Simulation summary

1. Nb₂Mo₂SSe₇ (P3m1): HSE calculated E_g 0.00 eV
2. LuSnO₂ (C2/m): r²SCAN calculated E_g 0.00 eV
3. ScRuGa (Imma): GGA-PBEsol calculated E_g 0.00 eV
4. In₃AlAs₂SbP (Cm): HSE calculated E_g 0.75 eV
5. MgGa₂HfO₆ (R3), under uniaxial strain of +2.4% in the [112̄0] direction: HSE calculated E_g 5.32 eV
6. Cs₂TlInTe₂ (Pm), (1,1) superlattice: LDA calculated E_g 1.25 eV
7. Hf2ZrTaSi2 (Fmm2): HSE calculated E_g 0.00 eV
8. MoVFeAl (P4mm): PBEsol+DMFT calculated E_g 0.00 eV
9. BeHg3Te4 (P-43m): SOGGA calculated E_g 0.23 eV
10. Cd₂Hg₂Se₂STe (Pm): LDA calculated E_g 0.00 eV
11. MgGa₂Se₄ (P4̄2m): HSE calculated E_g 2.26 eV [measured: MgGa2Se4 (defect chalcopyrite-like, tetragonal, I-4): band gap 2.96 eV (powder, 300 K, UV-Vis-NIR diffuse reflectance)]
12. Ga5NP4 (I-4), on the lattice of Al5NP4: RS-DDH calculated E_g 2.22 eV
13. Mg4TaNbN6 (Cm), at 7.5 GPa: HSE calculated E_g 2.76 eV
14. PtAg₅ (P4/mmm): WC calculated E_g 0.00 eV
15. In₂AlGaP₂Sb₂ (Pm): r²SCAN calculated E_g 0.42 eV
16. Mg3ZrRh4 (R-3m): HSE calculated E_g 0.00 eV
17. TiPtPdZn (I-4m2), on the lattice of ScPtPdZn: HISS calculated E_g 0.00 eV
18. Sn₃Si (Pmma): r2SCAN+SOC calculated E_g 0.00 eV
19. InAlGa2P4 (Pmm2): TM calculated E_g 1.42 eV
20. CsPbGaCl₆ (P312): r²SCAN calculated E_g 3.86 eV
21. GaAl2N3 (P4/nmm), +2.4% biaxial strain in the (110) plane, other dimensions held: HSE calculated E_g 3.14 eV [measured: GaAl2N3 (alloy, P63mc): band gap 4.87 eV (film, optical transmittance and reflectance)]
22. Cs₃KLi₂P₂ (Pm), +3.38% shear deformation between [001] and [010]: HSE calculated E_g 1.65 eV
23. CrCu₄ (C2/m): HSE calculated E_g 0.00 eV
24. GeO (P6₃mc): LDA calculated E_g 0.99 eV
25. alpha-B (R3̄m): HSE calculated E_g 2.12 eV [measured: B (phase not stated): band gap 1.58 eV (300 K)]
26. PbB2HfSe6 (R-3): HSE calculated E_g 1.83 eV
27. Si2GeSn (R3m), at 4 GPa: OFR2 calculated E_g 0.00 eV
28. InBiS (C2/m): GW (G0W0@PBEsol) calculated E_g 0.97 eV
29. In3AlP3Sb (R3m): HISS calculated E_g 0.57 eV
30. AlSiCN (P3m1), pressurized to 8 GPa: HSE calculated E_g 4.46 eV
31. NaLiSn2Cl6 (R3): WC calculated E_g 3.11 eV
32. NaAgLiSb (P6₃mc), under biaxial strain of +1% in the (0001) plane: HSE calculated E_g 0.39 eV